[r2SCAN] A15 V3Pd (Pm-3n): formation energy = -0.1 eV per atom
[MACE-MPA-0 (machine-learned potential)] MoW2Mn6Pt3 (C2/m): formation energy = -0.2 eV per atom
[MACE-MPA-0 (machine-learned potential)] Ta3C2 (R-3m): formation energy = -0.7 eV per atom
[r2SCAN] TaWMoP3 (R3): formation energy = -0.7 eV per atom
[r2SCAN] Sn2Ge3Si3 (Cmm2): formation energy = 0.1 eV per atom
[RPA@r²SCAN] Al3W2Mo (P2/m): formation energy = 0.0 eV per atom
[rev-vdW-DF2] Cu3Au-type Ni3Sn: formation energy = -0.2 eV per atom [experiment: Ni3Sn (P63/mmc): formation enthalpy -93.8 kJ/mol]
[HSE06+D3(BJ)] Ga2S5 (C2/m): formation energy = -0.5 eV per atom
[SevenNet-0 (machine-learned potential)] ScIn2Al (I-4m2): formation energy = -0.3 eV per atom
[r2SCAN] Tl2MgF4 (I4/mmm): formation energy = -2.7 eV per atom
[LDA] Ca3NAs (P63/mmc): formation energy = -1.2 eV per atom
[r2SCAN] InCu3O2 (P2): formation energy = -0.5 eV per atom
[PET-OMAD-S (machine-learned potential)] SrHg2In2 (I4/mmm): formation energy = -0.4 eV per atom
[MS1] Cd2Zn2S3Se (P3m1) (remark: doubtful: it includes the strain energy of another functional's geometry): formation energy = -0.7 eV per atom
[rVV10] Sn2Ge2SSe3 (Pm): formation energy = -0.4 eV per atom
[PBEsol] Hf5ZrAuSn (Pmm2): formation energy = -0.3 eV per atom
[HSE06] Ge4S5O3 (P1): formation energy = -0.8 eV per atom
[PBEsol] BaPdAgSnGe (Imm2): formation energy = -0.5 eV per atom
[HSE06] Mn4Fe2AlPb (I4/mmm) (remark: doubtful): formation energy = 0.1 eV per atom
[BLYP] ScV3O6 (R3) (remark: doubtful: it includes the strain energy of another functional's geometry): formation energy = -2.8 eV per atom
[PBEsol] TaPtAl (F-43m): formation energy = -0.7 eV per atom
[r²SCAN+SOC] Cs6Te2SeS (P3): formation energy = -1.2 eV per atom
[r2SCAN] NbVN (P31m): formation energy = -1.0 eV per atom
[HSE06] PtCo2Cu3 (P-6m2): formation energy = 0.0 eV per atom